DFT results

HSE06 run on PtSnS (R3) finished: calculated smallest direct gap = 0.70 eV
HSE06 run on TlBa2BiAsF5 (P3m1) finished: calculated smallest direct gap = 0.87 eV
r2SCAN run on Li4Al3NbO8 (P63/mmc) finished: calculated smallest direct gap = 2.33 eV
r2SCAN run on NbSiN3 (C2/m) finished: calculated smallest direct gap = 1.00 eV
r²SCANh run on sodium phosphide (Fm-3m) finished: calculated smallest direct gap = 1.73 eV, ρ_calc = 2.01 g/cc; vs lab value: Na3P (P63/mmc): density = 1.75 g/cm³ (X-ray density)
r2SCAN run on ScAl2N3 (Cmc21) finished: calculated smallest direct gap = 3.34 eV
HSE06 run on Pb3LaTiNb3O14 (P1) finished: calculated smallest direct gap = 2.81 eV, calculated SOC-corrected band gap = 2.73 eV
HSE06 run on Ba4Si4C3 (P21) finished: calculated smallest direct gap = 1.43 eV
HSE06 run on BaBiCuTe3 (Pnma) finished: calculated smallest direct gap = 1.24 eV, calculated SOC-corrected band gap = 0.60 eV, ρ_calc = 6.72 g/cc, ΔE vs. competing phases = 19 meV per atom
HSE06 run on PdSi2O5 (Pnma) finished: calculated smallest direct gap = 3.16 eV, ρ_calc = 2.53 g/cc
HSE06 run on YMo(BO3)2 (R-3) finished: calculated smallest direct gap = 3.95 eV
HSE06 run on CaV4O11 (Cmcm) finished: calculated smallest direct gap = 3.82 eV
HSE06 run on AlRhO3 (R3m) finished: calculated smallest direct gap = 3.93 eV, calculated SOC-corrected band gap = 3.85 eV, ρ_calc = 6.08 g/cc, ΔE vs. competing phases = 16 meV per atom
HSE06 run on AgScV2Te4 (R3m) finished: calculated smallest direct gap = 1.41 eV
HSE06 run on zirconium molybdate (C2/c) finished: calculated smallest direct gap = 4.53 eV, ρ_calc = 4.74 g/cc, ΔE vs. competing phases = 38 meV per atom; vs lab value: density = 4.771 g/cm³ (monoclinic, powder, X-ray density, X-ray diffraction)
r²SCAN+U run on BaCu6O4 (P21/c) finished: calculated smallest direct gap = 1.61 eV
HSE06 run on nitryl fluoride (Fdd2) finished: calculated smallest direct gap = 6.80 eV
r²SCAN+U run on BaCuO2 (Cmcm) finished: calculated smallest direct gap = 1.63 eV, calculated SOC-corrected band gap = 1.62 eV
HSE06 run on phospham (P212121) finished: calculated smallest direct gap = 6.21 eV
HSE06 run on strontium metatantalate (C2/m) finished: calculated smallest direct gap = 5.83 eV, calculated SOC-corrected band gap = 5.82 eV, ρ_calc = 6.83 g/cc, ΔE vs. competing phases = 38 meV per atom; vs lab value: SrTa2O6 (Pnma): band gap = 4.4 eV (powder, diffuse-reflection absorption spectroscopy); SrTa2O6 (orthorhombic, Pnma): band gap = 4.4 eV
HSE06 run on Mg2GeTe4 (Pnma) finished: calculated smallest direct gap = 1.26 eV
HSE06 run on Sr2AgInAs2H2 (P-4m2) finished: calculated smallest direct gap = 0.92 eV
HSE06+D3 run on ScInSeS (R3m) finished: calculated smallest direct gap = 1.80 eV, ρ_calc = 4.93 g/cc, ΔE vs. competing phases = 67 meV per atom
HSE06+D3 run on ZnGa2SnAs4 (I-42m) finished: calculated smallest direct gap = 1.19 eV, ρ_calc = 5.57 g/cc
HSE06 run on BiSbTe3 (P2/m) finished: calculated smallest direct gap = 0.64 eV
HSE06 run on Ag2CoSnS4 (I-4) finished: calculated smallest direct gap = 1.91 eV
r2SCAN run on KCa4(AsO4)3 (C2/c) finished: calculated smallest direct gap = 4.59 eV
HSEsol run on MgCd3Te4 (Amm2) finished: calculated smallest direct gap = 1.83 eV, calculated SOC-corrected band gap = 1.54 eV, ρ_calc = 5.34 g/cc, ΔE vs. competing phases = 2 meV per atom
HSE06 run on WMoO6 (P21/c) finished: calculated smallest direct gap = 2.87 eV, calculated SOC-corrected band gap = 2.85 eV
HSE06+D3 run on LiAgPbSiS4 (I-4) finished: calculated smallest direct gap = 2.56 eV, ρ_calc = 5.00 g/cc, ΔE vs. competing phases = 3 meV per atom
HSE06 run on CuGe2P3 (Cc) finished: calculated smallest direct gap = 1.09 eV; vs lab value: CuGe2P3 (E1, F-43m): optical gap = 0.9 eV (powder, 300 K, diffuse reflection)
HSE06 run on DyCu2BS4 (P3121) (remark: 4f levels left out) finished: calculated smallest direct gap = 2.01 eV